{"compound": "YGa₅AlN₇", "space_group": "R3m", "method": "r²SCAN", "theoretical density [g/cc]": 6.687, "⟨d_NN⟩ [Å]": 2.134, "cell length a [Å]": 3.052, "c-axis lattice parameter [Å]": 51.95, "Ga-site bond length averaged over the 6 nearest neighbours [Å]": 2.137}
{"compound": "Hf₂ZrSe₄Te₂", "space_group": "Cm", "system": "at p = 2 GPa", "method": "BEEF-vdW", "DOS within ~0.2 eV of E_F [states/eV per atom]": 0.157}
{"compound": "NbVF₆", "space_group": "Fm3̄m", "method": "PBEsol+SOC", "remark": "not the ground state", "DOS within ~0.2 eV of E_F [states/eV per atom]": 0.751, "largest on-site spin moment [μB]": 2.404, "maximum magnitude of the site-projected orbital moment [μB]": 0.145}
{"compound": "C18H12P4", "space_group": "P-1", "system": "at 1 GPa", "method": "r²SCAN", "computed bandgap [eV]": 0.80}
{"compound": "TaTiNbMo₃", "space_group": "P2/m", "method": "LDA", "DOS within ~0.4 eV of E_F [states/eV per atom]": 0.983}
{"compound": "ordered RuAsTe₀.₅Se₀.₅", "space_group": "P1̄", "system": "at p = 4 GPa", "method": "r²SCAN", "average volume per atom [Å³ per atom]": 18.4}
{"compound": "NiZn2Cu4", "space_group": "R3m", "system": "on the lattice of NiAg2Cu4", "method": "GGA-PBEsol", "⟨d_NN⟩ [Å]": 2.552, "Zn-site bond length averaged over the 12 nearest neighbours [Å]": 2.699}
{"compound": "Sb₂AsTe", "space_group": "C2/m", "system": "ordered P2/m structure with 50% unlike-atom pairs", "method": "PBEsol+SOC", "remark": "doubtful: a label or description may not fit the structure that was computed", "DOS within ~0.4 eV of E_F [states/eV per atom]": 0.564}
{"compound": "ordered Ga₀.₅Al₀.₅P₀.₆₂₅As₀.₃₇₅", "space_group": "Pmm2", "method": "WC", "average volume per atom [Å³ per atom]": 21.6}
{"compound": "SnPtTe₄", "space_group": "C2/m", "method": "rev-vdW-DF2", "ΔE_f [eV atom⁻¹]": -0.24}
{"compound": "ordered Cd₀.₈Hg₀.₂Se₀.₄Te₀.₆", "space_group": "R3m", "system": "at p = 4 GPa", "method": "Stillinger-Weber (force field)", "average volume per atom [Å³ per atom]": 29.0}
{"compound": "CaNi2O3", "space_group": "Immm", "method": "r²SCAN", "largest on-site spin moment [μB]": 1.658}
{"compound": "Ru21B6Sn2", "space_group": "Fm-3m", "method": "GGA-PBEsol", "average volume per atom [Å³ per atom]": 12.4}
{"compound": "SrRhO6Br", "space_group": "P312", "method": "LDA", "m_h* (harmonic average over directions) [m_e]": 1.651}
{"compound": "InSe2", "space_group": "P-3m1", "method": "LDA", "DOS within ~0.2 eV of E_F [states/eV per atom]": 0.558, "average v_F [10⁵ m/s]": 6.808}
{"compound": "UAs₂", "space_group": "P4/nmm", "method": "HSE06", "remark": "doubtful", "average volume per atom [Å³ per atom]": 22.0, "observed": "volume = 21.15 Å³/atom (diffraction)"}
{"compound": "MgHfBi", "space_group": "P4/nmm", "method": "HSE06", "DOS within ~0.2 eV of E_F [states/eV per atom]": 0.205}
{"compound": "CaGa2", "space_group": "R-3m", "method": "MN15-L", "DOS within ~0.2 eV of E_F [states/eV per atom]": 0.538, "average v_F [10⁵ m/s]": 6.721}
{"compound": "CaPdCuGa₂", "space_group": "I4̄m2", "system": "at p = 10 GPa", "method": "WC", "DOS within ~0.2 eV of E_F [states/eV per atom]": 0.492}
{"compound": "MgCoGa", "space_group": "P4/nmm", "method": "r²SCAN", "average volume per atom [Å³ per atom]": 15.7}
{"compound": "ordered Cd₀.₅Hg₀.₂₅Mg₀.₂₅Te", "space_group": "Cm", "method": "r²SCAN", "m_h* (harmonic average over directions) [m_e]": 0.204}
{"compound": "LuInH₄F₂", "space_group": "I4/mmm", "method": "GGA-PBEsol", "computed bandgap [eV]": 1.74}
{"compound": "Na₃AsS₄", "space_group": "Pmn2₁", "method": "r²SCAN", "remark": "doubtful", "m_h* (harmonic average over directions) [m_e]": 2.554}
{"compound": "Mn₃Pt", "space_group": "P4̄m2", "method": "MACE-MPA-0 (machine-learned potential)", "remark": "doubtful", "average volume per atom [Å³ per atom]": 13.5, "observed": "Mn3Pt (Pm-3m): volume = 14.08 Å³/atom (diffraction)"}
{"compound": "Mg4MnSe4Te", "space_group": "I-4", "method": "r²SCAN", "m_h* (harmonic average over directions) [m_e]": 0.552, "Hill-averaged shear modulus G_H [GPa]": 16.21, "VRH-averaged elastic modulus E [GPa]": 43.68, "elastic modulus C11 [GPa]": 65.38, "elastic modulus C12 [GPa]": 36.19, "elastic modulus C13 [GPa]": 41.37}
{"compound": "WRe2S6", "space_group": "P-6m2", "method": "BEEF-vdW", "ΔE_f [eV atom⁻¹]": -0.45}
{"compound": "Cl", "space_group": "I4/mmm", "method": "vdW-DF3-opt1", "DOS within ~0.2 eV of E_F [states/eV per atom]": 0.421, "average v_F [10⁵ m/s]": 11.79}
{"compound": "zinc-blende GaSb", "space_group": "F4̄3m", "method": "PET-OMat-S (machine-learned potential)", "Hill-averaged shear modulus G_H [GPa]": 30.32, "VRH-averaged elastic modulus E [GPa]": 74.48, "elastic modulus C11 [GPa]": 74.48, "elastic modulus C12 [GPa]": 31.30, "elastic modulus C44 [GPa]": 38.05, "Poisson's ratio (Hill)": 0.228, "observed": "shear modulus = 34.2 GPa (isotropic average of measured elastic constants), Young's modulus = 85 GPa (polycrystal, 298 K), C11 = 88.5 GPa (ZnS type, single crystal, adiabatic), C12 = 41.43 GPa (zinc blende), C44 = 43.2 GPa (300 K), Poisson's ratio = 0.248 (isotropic average of measured elastic constants)"}
{"compound": "Al4NP2As", "space_group": "Pmm2", "method": "GFN1-xTB (tight binding)", "average volume per atom [Å³ per atom]": 18.9}
{"compound": "WIr₇", "space_group": "Fm3̄m", "method": "GFN1-xTB (tight binding)", "bulk modulus K [GPa]": 221}
{"compound": "CsRbMgPb", "space_group": "Ama2", "method": "PET-MAD-S 1.6 (machine-learned potential)", "ΔE_f [eV atom⁻¹]": -0.21}
{"compound": "NbW₃Co₈", "space_group": "P4̄m2", "method": "SevenNet-l3i5 (machine-learned potential)", "elastic modulus C44 [GPa]": 56.79, "Poisson's ratio (Hill)": 0.366, "polycrystalline P-wave velocity [km/s]": 5.566, "transverse acoustic velocity v_T in polycrystalline form [km/s]": 2.557, "θ_D from the mean sound velocity [K]": 371.8}